First-principles data

- CTGS (calcium tantalum gallium silicate): B3LYP calculated band gap 6.03 eV
- B3 beryllium monosulfide, r2SCAN-optimized structure: evGW0 calculated band gap 5.03 eV [measured: band gap 5.5 eV]
- AgVO$_{2}$(IO$_{3}$)$_{2}$ (No. 56), r2SCAN-optimized structure: TASK calculated band gap 1.51 eV
- weissbergite (TlSbS2) (P-1): DFT-PBEsol calculated band gap 1.00 eV [measured: band gap 1.67 eV (direct)]
- 1T-hafnium(IV) telluride (No. 164): vdW-DF-cx calculated band gap 0.00 eV
- Tl$_{3}$TaS$_{4}$ (thallium tantalum sulfide) (No. 217), using the r2SCAN-rVV10 relaxed structure: an optimally tuned hybrid with spin-orbit coupling calculated band gap 2.93 eV [measured: band gap 2.6 eV]
- cobaltous bromide (No. 164): DFT-HSE06 calculated band gap 3.59 eV [measured: CoBr2 (P-3m1): band gap 3.0 eV (film, 1 layer, scanning tunnelling spectroscopy)]
- Tl3PS4 (Pnma): revPBE+D3 (remark: D3 may have made this false) calculated band gap 2.23 eV [measured: band gap 2.0 eV (from S K emission and absorption edges, error 0.2 eV, X-ray emission and absorption)]
- cryolite (sodium aluminum hexafluoride): DFT-HSE06 calculated band gap 9.13 eV
- beta-strontium carbodiimide (No. 166): DFT-HSE06 calculated band gap 4.34 eV
- CdMoTeO6 (P-421m), on the r2SCAN+rVV10 structure: B3LYP calculated band gap 4.72 eV [measured: band gap 3.59 eV (tetragonal)]
- Cs2AgVS4 (Fddd), on the r2SCAN+rVV10 structure: QSGW calculated band gap 3.04 eV
- monoclinic GeP (C2/m), on the r2SCAN+rVV10 structure: DD-RSH-CAM with spin-orbit coupling calculated band gap 1.12 eV [measured: band gap 0.9 eV]
- manganese bismuth telluride (No. 166): DFT-PBEsol calculated band gap 0.25 eV [measured: band gap 0.17 eV (single crystal, 30 K, infrared interband onset)]
- defect chalcopyrite mercury selenogallate, using the r2SCAN-rVV10 relaxed structure: DD-r2SCANH with spin-orbit coupling calculated band gap 1.98 eV [measured: band gap 1.95 eV (single crystal, photoelectric measurements)]
- β-GaS (P63/mmc), on the r2SCAN+rVV10 structure: HLE17 calculated band gap 2.29 eV [measured: band gap 2.58 eV (2H beta layered hexagonal, 300 K, optical absorption)]